As measured, C28H20F4N6 (P21/m) has a volume of 10.30 Å³/atom (200 K, diffraction). At the HSE06+D3(BJ) level, C28H20F4N6 [P21/m] (remark: doubtful: the cell isn't fully relaxed) shows an average volume per atom of 9.9 Å3/atom.
According to EAM (force field), Pt7Ag4 [C2/m] has an average volume per atom of 15.3 Å3/atom.
According to r²SCAN, Pd5Cu [P-6m2] has an average volume per atom of 14.5 Å3/atom.
At the r²SCAN level, OsIn2 [Fddd] shows an average volume per atom of 18.4 Å3/atom.